4H-tin(IV) sulfide in No. 186, +3% biaxial strain in the (0001) plane
functional: PBEsol+D3
calculated band-gap energy: 0.87 eV
measured: unstrained SnS2 (4-layer polytype, P63mc): band gap = 2.22 eV (optical absorption)

trigonal Mg₂YAs₂ in No. 164
functional: BLYP
lowest optical phonon frequency at Γ (imaginary shown as negative): 114.3 cm-1

orthorhombic Hf₃Mn₂In in No. 65
functional: AM05
remark: without LO-TO splitting
maximum zone-center phonon frequency (no LO-TO splitting): 233 cm-1

tetragonal In₂BP₃ in No. 119
functional: HSE06@PBE
calculated lowest direct bandgap: 1.056 eV